Simulation summary

As measured, unstrained AgSbS2 (C2/c) has a volume of 23.17 Å³/atom (diffraction). When alpha-AgSbS2 [C2/c] (-2.4% biaxial strain in the (100) plane) is calculated with PET-OMat-S (machine-learned potential), the volume per atom is 23.9 Å³ per atom.